DFT (r2SCAN) gives Mo4SiC2P (P-6m2) a volume of 12.7 Å³ per atom. hybrid DFT (HSE06) gives CaSnO3 (R-3) (-3% uniaxial strain along [11-20], other dimensions held) a calculated band gap of 5.07 eV. Measurements on unstrained CaSnO3 (R-3) find a band gap of 4.4 eV (powder, optical absorption). optB88-vdW gives trigonal MoSnSSe<sub>3</sub> (P3m1) a density of states within about 0.2 eV of the Fermi level of 0.374 states/eV per atom. DFT (PBEsol) gives hexagonal perovskite Ba<sub>5</sub>Ta<sub>4</sub>O<sub>15</sub> (remark: without LO-TO splitting) a highest zone-center phonon of 850 cm⁻¹. TASK predicts that orthorhombic Cu<sub>2</sub>SiS<sub>3</sub> (Cmc2<sub>1</sub>) has a calculated band gap of 1.88 eV. In the lab, Cu2SiS3 (phase not stated) shows a band gap of 2.56 eV. DD-RSH-CAM gives trigonal La<sub>4</sub>Lu<sub>2</sub>O<sub>9</sub> (P-3m1) a calculated band gap of 6.64 eV. DFT-LDA gives monoclinic Li<sub>2</sub>Pb<sub>2</sub>S<sub>3</sub> (C2/m) (remark: doubtful: it relaxed to a cell whose proportions differ from the given one's by over 8%) a volume of 21.1 Å³ per atom. DFT-LDA gives TiPdTe4 (P-3m1) a calculated band gap of 0.00 eV. DFT (PBEsol) predicts that tetragonal ZrSe<sub>2</sub> (I-42d) (remark: doubtful) has a hole mass (harmonic mean over directions) of 3.688 m_e. DFT (PBEsol) gives monoclinic Na<sub>2</sub>SiN<sub>2</sub> (C2/m) (remark: doubtful: it relaxed to a cell whose proportions differ from the given one's by over 8%) a lowest optical phonon at the zone centre (negative if imaginary) of 108.1 cm⁻¹. DFT (PBEsol) gives tetragonal SnGeS<sub>4</sub> (P-42c) a shear modulus (Hill average) of 10.70 GPa, a Young's modulus (Hill average) of 28.06 GPa, an elastic constant C11 of 39.92 GPa, an elastic constant C12 of 7.34 GPa and an elastic constant C13 of 26.46 GPa. DFT (PBEsol) gives tetragonal MgGa<sub>2</sub>GeN<sub>4</sub> (I-42m) a volume of 11.6 Å³ per atom. DFT (r2SCAN) gives hexagonal La<sub>2</sub>Cu<sub>2</sub>GeAl (P-6m2) (on the lattice of La2Cu2GeSn) a mean distance to the nearest neighbour of 2.792 Å and a mean distance from the Al site to its 3 nearest neighbours of 2.561 Å. MACE-MPA-0 (machine-learned potential) predicts that orthorhombic Ce<sub>2</sub>Fe<sub>3</sub>CoP<sub>4</sub> (C222) has a bulk modulus of 131 GPa. DFT (r2SCAN) gives HfTiO (P3m1) (on the lattice of HfZrO) a density of states within about 0.2 eV of the Fermi level of 0.319 states/eV per atom and a mean Fermi velocity of 4.636 10⁵ m/s. AM05 gives trigonal Mg<sub>2</sub>Hg<sub>2</sub>Se<sub>3</sub>Te (P3m1) (+2% biaxial strain in the (0001) plane) a volume of 30.2 Å³ per atom.